Calculated properties

- HfHgNSb in P3m1, trigonal, in the HgTiNSb lattice: PBE computed VBM–CBM gap 0.00 eV
- Al6TeO12 in R-3, rhombohedral: HSE06@PBE computed VBM–CBM gap 5.26 eV
- Ga2AsSb in P-4m2, tetragonal, at p = 3 GPa: WC computed VBM–CBM gap 0.00 eV [measured: GaAs0.5Sb0.5 (alloy, F-43m) at ambient pressure: band gap = 0.81 eV]
- KNi2Se2 in I4/mmm, +1% biaxial strain in the (001) plane: PBEsol computed VBM–CBM gap 0.00 eV [measured: unstrained KNi2Se2 (I4/mmm): band gap = 0 eV (a metal, no gap)]
- GaInAsSb in R3m, rhombohedral: PBE+D3 computed VBM–CBM gap 0.00 eV
- Pd3TeSe5 in P3m1: optB88-vdW computed VBM–CBM gap 0.00 eV
- ZnMg3O4 in Pm-3m, cubic: GW (G0W0 from PBE) computed VBM–CBM gap 4.22 eV
- PbGeSi14 in P-42m, tetragonal, uniaxial strain ∥ [001]: -0.8%: HSE06 computed VBM–CBM gap 0.60 eV
- WSSe in R3m, rhombohedral: PBE computed VBM–CBM gap 0.83 eV [measured: WSSe (R3m): optical gap = 1.84 eV (film, 1 layer, photoluminescence band centre)]
- PbSiPAs in R3m, at 2 GPa: r²SCAN+rVV10 computed VBM–CBM gap 0.00 eV
- rhombohedral TaBiBa2O6, -1.6% isotropic strain within the (0001) plane: B3LYP+D3(BJ)-ATM computed VBM–CBM gap 4.01 eV [measured: TaBiBa2O6 (R-3): band gap = 3.2 eV (film, 40 nm, optical absorption)]
- TaSbO5 in Pm, monoclinic: PBEsol computed VBM–CBM gap 0.77 eV